First-principles data

rhenium tetrafluoride (ReF₄) (Fdd2, No. 43) by r²SCAN -> largest atomic moment 1.28 μB, magnetisation 0.00 T, lead of parallel spins over the best other order -51.3 meV per magnetic atom
Sc₃Zr₃CoBi₂ (P6̄2m, No. 189) by LDA -> net moment 0.00 μB/atom
CdZnTe2 (I-42d) by HSE06 -> calculated band gap 1.79 eV
YAuO₂ (P6₃/mmc, No. 194) by r2SCANh -> energy of formation -2.46 eV/atom
Sc₂TiZnN (P4/mmm, No. 123) by r²SCAN -> energy of formation -1.03 eV/atom
CaFeAs₂ (P2₁/m, No. 11), double counting: fixed, kelvin: 600 by PBEsol+DMFT at 600 K with a fixed double counting, paramagnetic -> paramagnet's gap by DMFT 0.0 eV, mass enhancement by DMFT 2.6, electronic heat capacity coefficient γ by DMFT, per formula unit 14.4 mJ/(mol K²), lasting local moment by DMFT 1.3 μB, instantaneous local moment by DMFT 2.18 μB
MnOs₃ (P6₃/mmc, No. 194) by r²SCAN -> states at Fermi level 0.57 per eV per atom
K₂LiCoCl₆ (C2/m, No. 12) by r2SCAN+rVV10 -> volume 22.6 Å³/atom
LuZr₂N₂ (P3̄m1, No. 164) by r²SCAN -> density 8.50 g/cm³, energy above competing phases 124 meV/atom, cohesive energy 6.59 eV/atom, states at Fermi level 0.60 per eV per atom
Li3Fe2O5 (C2/m) by PBE+U -> volume 9.1 Å³/atom
SiB₆O₁₁ (C2, No. 5), compare: mixture by LDA against the same mixture -> energy in LDA above the mixture of its competing phases 65 meV per atom
iron(II) chromate (FeCrO₄) (P2/c, No. 13) by r²SCAN -> energy of formation -1.73 eV/atom
BiAu₃I₄Br₂ (P1̄, No. 2) by r2SCAN+rVV10 -> net moment 0.00 μB/atom
ReTcTe₄ (P1̄, No. 2) by r2SCAN+rVV10 -> calculated band gap 0.31 eV
ThTiSiO₆ (Cm, No. 8) by r²SCAN -> volume 12.0 Å³/atom
Hf₂SnO₆ (Pbcn, No. 60) by HSE06, on the structure from r2SCAN, of the electrons alone, at long wavelengths -> refractive index in HSE06 2.013, birefringence in HSE06 0.055
LaBiS₃ (Pnma, No. 62) by HSE06+D3 -> calculated band gap 2.12 eV
elpasolite Rb₂KScF₆ (Fm3̄m, No. 225) by r²SCAN -> energy of formation -3.57 eV/atom
YMnPO (P4/nmm, No. 129) by r²SCAN -> net moment 0.00 μB/atom
YNi₂Zn₇ (Cmmm, No. 65), nonmagnetic calculation by r²SCAN -> density 7.59 g/cm³, cohesive energy 2.61 eV/atom, states at Fermi level 0.47 per eV per atom
BaHgO₂ (P6₃/mmc, No. 194) by an optimally tuned hybrid (PBE-based, with a spin-orbit correction) -> calculated excess of the least direct gap over the band gap, by the optimally tuned hybrid 0.33 eV
CsLu₂F₇ (Cmmm, No. 65) by HSE06 -> calculated least direct gap 8.73 eV, density 5.95 g/cm³
bismuth tribromide (BiBr₃) (Pnma, No. 62) by r2SCAN+rVV10 -> energy of formation -0.78 eV/atom; vs measured: BiBr3 (P21/c): formation enthalpy -276 kJ/mol (at 298 K)
FeSbO₃ (P2/c, No. 13) by r²SCAN -> volume 15.5 Å³/atom
tetragonal CaTiO3 (I4/mcm) by r²SCAN -> volume 11.2 Å³/atom; vs measured: volume 11.76 Å³/atom (298 K, diffraction)
LiSi₂BO₆ (I4̄2d, No. 122) by GGA-PBE -> shear modulus 51.4 GPa, Young's modulus 123 GPa
ordered Ga₀.₅Al₀.₅Sb (P4̄m2, No. 115) by r²SCAN -> bulk modulus 55 GPa
Ca2PF (P21/c) by r²SCAN -> net moment 0.00 μB/atom
Zn3Be2O5 (P21) by GGA-PBE -> bulk modulus 156 GPa
PuPtAs (P6₃/mmc, No. 194) by r²SCAN -> energy of formation -1.21 eV/atom
K₄TiS₄ (P4̄3m, No. 215) by GGA-PBE -> energy of formation -1.27 eV/atom
Ga₂HfO₄ (P2/m, No. 10) by r²SCAN -> volume 14.3 Å³/atom